Within HSE03, Cs3VTe4 in I-43m is found to have a calculated band gap of 1.53 eV.

L12 Pd$_{3}$Pb was studied in r²SCAN+rVV10, where its calculated band gap equals 0.00 eV.

Ta6 W1 in #148 was studied in DFT-r2SCAN, where its volume equals 17.7 Å³/atom.

Cu4 Pt5 Rh1 in #123 was studied in DFT (LDA), where its density of states within about 0.2 eV of the Fermi level equals 1.130 states/eV per atom.

Within GFN1-xTB (tight binding), Al4GaAs5 in I-4 is found to have a shear modulus (Hill average) of 28.24 GPa, a Young's modulus (Hill average) of 73.96 GPa, a Poisson's ratio (Hill average) of 0.310, a Vickers hardness (empirical estimate) of 4.264 GPa, a longitudinal speed of sound in a polycrystal of 4.971 km/s and a transverse speed of sound in a polycrystal of 2.610 km/s.

As1 C2 Nb4 Zn1 in #187 (+1.5% biaxial strain parallel to (0001)) was studied in DFT-r2SCAN, where its strain normal to the (0001) plane equals -1.259 %.

Within HISS, Sn2Si4C5Ge in Pmm2 (at 5 GPa) is found to have a volume of 12.9 Å³/atom.

Within r²SCAN+SOC, L21 MnRu$_{2}$Sb is found to have a net moment of 1.02 μB/atom.

Within DFT-PBEsol, Co1 Mn6 Ni1 in #187 is found to have a lattice constant a of 2.445 Å, a lattice constant c of 15.79 Å, a density of 9.082 g/cm³ and a mean distance to the nearest neighbour of 2.403 Å.

Within SevenNet-0 (machine-learned potential), C1 F1 Gd1 N2 in #63 is found to have a bulk modulus of 86 GPa.

Within HSE06+D3, LuI$_{3}$ (lutetium(III) iodide) in #176 (sheared by +5.4% between the [0001] and [11-20] axes) (remark: doubtful: the differences between the cells may be largely numerical noise or rounding) is found to have a mean electron mass of 0.72 m_e.

Within rev-vdW-DF2, AgSbSe2 in P4mm is found to have a volume of 24.4 Å³/atom.

Ag2CuAl5 in Cmmm was studied in PET-MAD-S 1.6 (machine-learned potential), where its bulk modulus equals 96 GPa.

Within DFT-PBEsol, As2 Mn1 Rh1 Sr1 in #22 is found to have a volume of 19.1 Å³/atom.

Within DD-RSH-CAM, m-hafnia is found to have a calculated smallest direct gap of 6.793 eV. Measurements on it find a smallest direct gap of 5.61 eV (monoclinic, powder, 300 K, diffuse reflectance).

Bi2 O9 Si3 in #176 (-1.5% biaxial strain parallel to (10-10)) was studied in DFT-HSE06, where its calculated band gap equals 5.00 eV.